DFT results

formula  space group  case  theory  result  observed
BePd  #221  on the lattice of BeNi  DFT-PBEsol  ⟨d_NN⟩ 2.237 Å; mean Pd-site bond distance (CN = 8) 2.237 Å  -
BN (boron nitride)  #216  at 2 GPa  DFT-r2SCAN  mean atomic volume 5.9 Å³/atom  BN (F-43m) at ambient pressure: volume 5.91 Å³/atom (diffraction)
rock-salt PbTe  Fm-3m  -  DFT (LDA)  mean atomic volume 32.2 Å³/atom  volume 33.73 Å³/atom (diffraction)
PtAl4  #139  -  DFT-PBEsol  bulk resistivity at room temperature 8.0 micro-ohm cm  -
Zn2SeS  P-4m2  -  DFT-PBEsol  G_VRH 31.47 GPa; E_VRH 82.40 GPa; highest Γ-point phonon frequency of the simulation cell 301.5 cm⁻¹; enthalpy of mixing ΔH_mix from the F-43m end members ZnSe and ZnS 9.879 meV/atom; Voigt-Reuss-Hill Poisson ratio ν_VRH 0.309; aggregate compressional wave velocity V_P 4.858 km/s  -
Zr2TaB6  R-3m  -  DFT-PBEsol  density of states within about 0.4 eV of the Fermi energy 0.201 states/eV per atom; G_VRH 232.5 GPa; E_VRH 543.2 GPa; highest Γ-point phonon frequency of the simulation cell 796.9 cm⁻¹; enthalpy of mixing ΔH_mix from the P6/mmm end members ZrB2 and TaB2 -14.17 meV/atom; Voigt-Reuss-Hill Poisson ratio ν_VRH 0.168  -
NaBiSe2  #166  on the lattice of NaInSe2  PW91  directionally averaged hole effective mass (harmonic mean) 0.922 m_0  -
GaB2N2P  #119  -  MACE-MPA-0 (machine-learned potential)  wavenumber of the lowest-lying optical phonon at the Brillouin zone centre (negative if imaginary) 170.7 cm⁻¹  -